Computed values

MnCrZr (Amm2) / PBE / lattice constant a: 8.025 Å / cell parameter along the b axis: 5.050 Å / unit-cell parameter c: 8.761 Å
thortveitite-type Mg2As2O7 (C2/m), +1% isotropic strain within the (001) plane / PBE / lattice constant a: 6.680 Å / cell parameter along the b axis: 8.762 Å / unit-cell parameter c: 4.810 Å / ρ_calc: 3.770 g/cm³ / average distance from each atom to its closest neighbor: 1.780 Å / distance from magnesium to the closest atom in its first coordination shell: 2.082 Å; vs experiment: Mg2As2O7 (C2/m): a = 6.567, b = 8.524, c = 4.739 Å (X-ray diffraction, on the paper's own axes); unstrained Mg2As2O7 (thortveitite type, C2/m): density 4.004 g/cm³ (X-ray density)
NbTiHfN3 (I4mm) / PBEsol / lattice constant a: 3.097 Å / unit-cell parameter c: 13.18 Å / ρ_calc: 9.492 g/cm³ / average distance from each atom to its closest neighbor: 2.125 Å / distance from nitrogen to the closest atom in its first coordination shell: 2.094 Å / largest N–ligand distance in the first coordination shell: 2.331 Å
Al2In3Sc2N7 (R3m) / r2SCAN / lattice constant a: 3.155 Å / unit-cell parameter c: 53.98 Å / ρ_calc: 6.279 g/cm³ / average distance from each atom to its closest neighbor: 2.197 Å / distance from aluminum to the closest atom in its first coordination shell: 2.125 Å / largest Al–ligand distance in the first coordination shell: 2.140 Å
Ga2TeS (R-3m), +1% isotropic strain within the (10-10) plane / r2SCAN / lattice constant a: 3.922 Å / unit-cell parameter c: 19.32 Å / ρ_calc: 5.732 g/cm³ / average distance from each atom to its closest neighbor: 2.715 Å / distance from sulfur to the closest atom in its first coordination shell: 2.663 Å / largest S–ligand distance in the first coordination shell: 2.717 Å
γ''-FeN, under 3 GPa pressure / PBE (remark: doubtful) / lattice constant a: 4.235 Å / ρ_calc: 6.109 g/cm³ / average distance from each atom to its closest neighbor: 1.834 Å / distance from iron to the closest atom in its first coordination shell: 1.834 Å / largest Fe–ligand distance in the first coordination shell: 1.834 Å / relative volume variation: -1.074 %; vs experiment: FeN (zincblende, F-43m) at ambient pressure: a = 4.307 Å
low cristobalite (SiO2), uniaxial strain ∥ [001]: -1% / PBEsol / lattice constant a: 5.039 Å / unit-cell parameter c: 6.967 Å / ρ_calc: 2.256 g/cm³ / average distance from each atom to its closest neighbor: 1.620 Å / distance from oxygen to the closest atom in its first coordination shell: 1.620 Å / largest O–ligand distance in the first coordination shell: 1.620 Å; vs experiment: unstrained SiO2 (low cristobalite, P41212): density 2.3 g/cm³ (296 K); unstrained SiO2 (low cristobalite, P43212): a = 4.97, c = 6.93 Å
Zr2BiKO6 (Pmm2), uniaxial strain ∥ [010]: +2.4% / PBE / lattice constant a: 4.122 Å / cell parameter along the b axis: 8.617 Å / unit-cell parameter c: 4.213 Å / ρ_calc: 5.844 g/cm³ / average distance from each atom to its closest neighbor: 2.168 Å / distance from zirconium to the closest atom in its first coordination shell: 1.990 Å
NiAl (R-3m) / PBEsol / lattice constant a: 2.701 Å / unit-cell parameter c: 11.58 Å / ρ_calc: 5.832 g/cm³ / average distance from each atom to its closest neighbor: 2.482 Å / distance from aluminum to the closest atom in its first coordination shell: 2.482 Å / largest Al–ligand distance in the first coordination shell: 2.701 Å; vs experiment: NiAl (B2, Pm-3m): density 5.96 g/cm³
cubic Ag2O (Pn-3m) / PBEsol / lattice constant a: 4.707 Å / ρ_calc: 7.379 g/cm³ / average distance from each atom to its closest neighbor: 2.038 Å / distance from silver to the closest atom in its first coordination shell: 2.038 Å / largest Ag–ligand distance in the first coordination shell: 2.038 Å; vs experiment: a = 4.745 Å (15 K, X-ray powder diffraction), density 7200 kg/m³, or 7.2 g/cm³
CuBaP (P63/mmc), uniaxial strain ∥ [0001]: +0.5% / LDA / lattice constant a: 4.084 Å / unit-cell parameter c: 9.197 Å / ρ_calc: 5.796 g/cm³ / average distance from each atom to its closest neighbor: 2.670 Å / distance from barium to the closest atom in its first coordination shell: 3.293 Å / largest Ba–ligand distance in the first coordination shell: 3.293 Å; vs experiment: unstrained CuBaP (P63/mmc): a = 4.239 Å (X-ray diffraction)
VTiO4 (Pc), uniaxial strain ∥ [001]: +1.5% / PBE / lattice constant a: 5.512 Å / cell parameter along the b axis: 4.570 Å / unit-cell parameter c: 5.538 Å / ρ_calc: 4.301 g/cm³ / average distance from each atom to its closest neighbor: 1.851 Å / distance from vanadium to the closest atom in its first coordination shell: 1.845 Å
thortveitite-type In2Ge2O7 (C2/m), at 12 GPa / PBE / lattice constant a: 6.628 Å / cell parameter along the b axis: 8.539 Å / unit-cell parameter c: 4.905 Å / ρ_calc: 5.924 g/cm³ / average distance from each atom to its closest neighbor: 1.819 Å / distance from germanium to the closest atom in its first coordination shell: 1.745 Å; vs experiment: In2Ge2O7 (C2/m): a = 6.647, b = 8.773, c = 4.918 Å (300 K, X-ray diffraction, on the paper's own axes)
TiMnSrSe4 (Imma), -1.5% isotropic strain within the (001) plane / PBEsol / lattice constant a: 7.581 Å / cell parameter along the b axis: 7.791 Å / unit-cell parameter c: 11.68 Å / ρ_calc: 4.876 g/cm³ / average distance from each atom to its closest neighbor: 2.548 Å / distance from titanium to the closest atom in its first coordination shell: 2.522 Å
Mn3GeC (I4/mcm) / PBE / lattice constant a: 5.265 Å / unit-cell parameter c: 8.078 Å; vs experiment: a = 5.38, c = 8.068 Å (diffraction)
Sn3TiS5Se3 (P3m1), uniaxial strain ∥ [1-100]: -2.4% / PBE+D3(BJ) / lattice constant a: 3.597 Å / unit-cell parameter c: 23.61 Å / ρ_calc: 4.956 g/cm³ / distance from tin to the closest atom in its first coordination shell: 2.548 Å / largest Sn–ligand distance in the first coordination shell: 2.675 Å / ⟨ε_⊥⟩: 0.617 %